DFT results

| Compound | Symmetry | System | Functional | Remark | Result | measured |
|---|---|---|---|---|---|---|
| Mg3Zn2STe4 | R3m | - | PET-OMAD-S (machine-learned potential) | without LO-TO splitting | highest optical phonon frequency at Γ 361 cm⁻¹ | - |
| Cu2HgGeSeTe3 | No. 8 | - | MACE-MPA-0 (machine-learned potential) | - | K0 43 GPa | - |
| CsYMnCl6 | P-31c | - | PET-OMat-S (machine-learned potential) | - | formation energy from the elements -2.07 eV/atom | - |
| TaAsS | P4/nmm | - | WC | - | DOS within ~0.2 eV of EF 0.712 states/eV per atom | - |
| K3Na2AuO2Te | No. 115 | - | HISS | - | calculated lowest direct bandgap 3.200 eV; reciprocal of the direction-averaged inverse hole effective mass 0.909 m0 | - |
| C22F14 | P21/c | - | r²SCAN+D3(BJ) | - | reciprocal of the direction-averaged inverse hole effective mass 2.031 m0 | - |
| C14H8Se2 | No. 14 | - | PET-OMAD-S+D3(BJ) (machine-learned potential) | - | average volume per atom 10.9 Å3/atom | volume 12.07 Å³/atom (298 K, diffraction) |
| CuCNO | No. 186 | - | r²SCAN | - | calculated density 3.605 g/cc; mean nearest-neighbour (NN) spacing 1.350 Å; lattice parameter along the a axis 3.200 Å; lattice parameter c 10.96 Å; d_avg (O site to first-shell neighbours) 1.254 Å | - |
| Fe5Ni6Al | No. 71 | - | PET-OMat-S (machine-learned potential) | without LO-TO splitting | highest optical phonon frequency at Γ 329 cm⁻¹ | - |
| Ni3AgSn2Sb | No. 8 | - | SevenNet-l3i5 (machine-learned potential) | - | arithmetic mean of the Voigt and Reuss shear moduli 30.00 GPa; VRH Young's modulus 81.23 GPa; Voigt-Reuss-Hill Poisson ratio ν_VRH 0.354; polycrystalline longitudinal sound velocity 3.922 km/s; vt (polycrystal) 1.866 km/s; Debye temperature ΘD from the average sound velocity 239.8 K | - |
| C6H18Cr2N12 | No. 148 | at p = 1 GPa | DD-RSH-CAM | - | calculated Eg 7.88 eV | - |
| ordered Hg0.75Zn0.25Te | No. 7 | - | PBEsol+D3(BJ) | doubtful: it includes the strain energy of another functional's geometry | energy relative to the I-42m ordering 4.019 meV/atom | - |